DFT results

r2SCAN+U gives BaBi2CoO2(PO4)2 (P2_1/c) an electrons per atom (filled shells, Ba 5p) of 6.0, a band centre from the valence band top (filled shells, Ba 5p) of -10.74 eV, an electrons per atom (filled shells, Bi 6s) of 1.8, a band centre from the valence band top (filled shells, Bi 6s) of -8.39 eV, an electrons per atom (filled shells, Bi 6p) of 1.3 and a band centre from the valence band top (filled shells, Bi 6p) of -3.99 eV. r2SCAN + SOC gives Rb2In4O7 (P-31m) a valence spin splitting of 0.00 meV, a valence spin splitting coefficient α of 0.00 eV Å, a conduction spin splitting of 0.00 meV and a conduction spin splitting coefficient α of 0.00 eV Å. r2SCAN meta-GGA gives Er2RhSi3 (P6_3/mmc) a states at the Fermi level per eV per atom of its element (Er 5d) of 0.33, a states at the Fermi level per eV per atom of its element (Rh 4d) of 0.27 and a states at the Fermi level per eV per atom of its element (Si 3p) of 0.14. r2SCAN meta-GGA gives Mg2ZrRh3 (P-3m1) a volume of 15.7 Å³ per atom. r2SCAN meta-GGA gives NbRh3Al2 (P4/mmm) a formation energy of -0.96 eV per atom. r2SCAN meta-GGA predicts that Na8P2S (C2/m) has a mean Bader charge (Na) of 0.79 e, a mean Bader charge (P) of -2.29 e and a mean Bader charge (S) of -1.72 e. r2SCAN+rVV10 gives C12H8ClFN4O7 (P-1) a nearest neighbours (C–Cl) of 1.72 Å. r2SCAN meta-GGA predicts that Ba6Ga5N (R-3c) has an elastic constant (C11) of 52.5 GPa, an elastic constant (C12) of 20.9 GPa, an elastic constant (C13) of 16.6 GPa, an elastic constant (C33) of 55.6 GPa, an elastic constant (C44) of 18.6 GPa and an elastic constant (C14) of 3.3 GPa. r2SCAN+U gives Rb2CuCl4·2H2O (P4_2/mnm) a field gradient Vzz (Rb) of 0.70 ×10²¹ V/m², a field gradient's asymmetry (Rb) of 0.00, a quadrupole coupling size (Rb) of 2.26 MHz, a highest NQR line (Rb) of 1.13 MHz, a field gradient Vzz (Cu) of -15.6 ×10²¹ V/m² and a field gradient's asymmetry (Cu) of 0.23. r2SCAN meta-GGA gives Ca2MgAg3Sn4 (P-4m2) a permittivity at 633 nm (ε1) of 0.60 and a permittivity at 633 nm (ε2) of 16. r2SCAN meta-GGA gives Ba2AgIn4Ga3 (P-4m2) an interband ε2 (3 eV) of 14 and an interband ε2 (5 eV) of 4.9. r2SCAN+rVV10 gives RbCdPuTe3 (Cmcm) a nearest neighbours (Cd–Te) of 2.79 Å, a nearest neighbours (Pu–Te) of 3.16 Å and a nearest neighbours (Rb–Te) of 3.65 Å. r2SCAN meta-GGA predicts that Pd12Au3Sn (P4/mmm) has a theoretical band gap of 0.00 eV. r2SCAN meta-GGA predicts that TiV2S4 (C2/m) has a volume of 17.1 Å³ per atom. r2SCAN meta-GGA gives Y5Pd4Au (P4/mmm) an absorption of a small sphere in water (400 to 700 nm) of 34 μm²/μm³ and an absorption of a small sphere in water (700 to 1350 nm) of 7.5 μm²/μm³. r2SCAN meta-GGA predicts that zinc aluminum selenide (P-42m) has a volume of 23.9 Å³ per atom. Measurements on ZnAl2Se4 (I-4) find a volume of 23.58 Å³/atom (diffraction). r2SCAN meta-GGA gives SrCuAu4Al2 (R-3m) an interband ε2 (0.5 eV) of 66, an interband ε2 (0.75 eV) of 35, an interband ε2 (1 eV) of 27, an interband ε2 (1.25 eV) of 33, an interband ε2 (1.5 eV) of 26 and an interband ε2 (2 eV) of 18. r2SCAN+U gives K3NpF8 (I4/mmm) a sizes of spin moments (with spin-orbit coupling, Np) of 1.68 μB and a net spin moment (with spin-orbit coupling) of 1.88 μB per formula unit. r2SCAN+rVV10 gives Cu3AsTe4 (Pmn21) a formation energy of -0.03 eV per atom. r2SCAN+U predicts that BiMn2O2(AsO4) (Pnma) has an electrons per atom (filled shells, As 4s) of 0.5, a band centre from the valence band top (filled shells, As 4s) of -10.08 eV, an electrons per atom (filled shells, As 4p) of 1.2, a band centre from the valence band top (filled shells, As 4p) of -6.41 eV, an electrons per atom (filled shells, O 2p) of 5.1 and a band centre from the valence band top (filled shells, O 2p) of -3.99 eV. r2SCAN meta-GGA gives Dy12Mn5C15 (P-62m) an elastic constant (C11) of 253 GPa, an elastic constant (C12) of 64.7 GPa, an elastic constant (C13) of 40.9 GPa, an elastic constant (C33) of 268 GPa and an elastic constant (C44) of 48.9 GPa. r2SCAN meta-GGA predicts that NaPtIrO4 (Imma) has a distance to the next valence band of 0.04 eV. r2SCAN meta-GGA gives YPt2Si2 (Fmmm) a mean Bader charge (Y) of 1.79 e, a mean Bader charge (Pt) of -1.36 e and a mean Bader charge (Si) of 0.47 e. r2SCAN meta-GGA gives Li4FeH6 (Im-3m) a mean Bader charge (Li) of 0.87 e, a mean Bader charge (Fe) of 0.21 e and a mean Bader charge (H) of -0.62 e. r2SCAN meta-GGA gives Sc4Ni7Ge6 (Im-3m) a plasma frequency of 2.25 eV, a rms Fermi velocity of 2.02 ×10⁵ m/s and a resistivity times mean free path of 21.6 ×10⁻¹⁶ Ω m². r2SCAN meta-GGA predicts that PbAl2(SeO3)4 (P1) has a mean electron effective mass of 1.40 electron masses. r2SCAN meta-GGA predicts that V8CN2 (C2/m) has an absorption of a small sphere in water (400 to 700 nm) of 11 μm²/μm³ and an absorption of a small sphere in water (700 to 1350 nm) of 4.3 μm²/μm³. r2SCAN meta-GGA predicts that TaW2 (P-3m1) has an electrons per atom (filled shells, Ta 5d) of 4.0, a band centre from the Fermi level (filled shells, Ta 5d) of -2.29 eV, an electrons per atom (filled shells, W 5d) of 4.9 and a band centre from the Fermi level (filled shells, W 5d) of -2.49 eV. r2SCAN + SOC gives taaffeite (Mg3BeAl8O16) a valence spin splitting of 0.00 meV and a conduction spin splitting of 0.00 meV. r2SCAN meta-GGA gives ScZrP (Pnma) an electrons per atom (filled shells, Sc 3d) of 2.0, a band centre from the Fermi level (filled shells, Sc 3d) of -2.00 eV, an electrons per atom (filled shells, Zr 4d) of 3.2, a band centre from the Fermi level (filled shells, Zr 4d) of -2.08 eV, an electrons per atom (filled shells, P 3p) of 3.9 and a band centre from the Fermi level (filled shells, P 3p) of -4.12 eV. r2SCAN meta-GGA gives Pb2ZnPuO8 (C2/m) a net magnetic moment of 0.00 μB per atom. r2SCAN meta-GGA predicts that LaMg3Ir (P2_1/m) has a mean Bader basin volume (La) of 24.0 Å³, a mean Bader basin volume (Mg) of 16.4 Å³ and a mean Bader basin volume (Ir) of 43.5 Å³.